TASK run on wurtzite ZnS (space group P63mc), +1.2% shear strain between [1-100] and [11-20] finished: electron effective mass = 0.24 m_e; vs experimental value: unstrained ZnS (P63mc): electron mass = 0.28 m_e (experimental value quoted from Madelung's 1992 compilation)
DFT-LDA run on D03 Fe3Si, uniaxially strained by +2.4% along [001], zero transverse strain finished: magnetic moment = 1.1 μB per atom; vs experimental value: unstrained Fe3Si (Fm-3m): net moment = 1.2 μB/atom (roughly)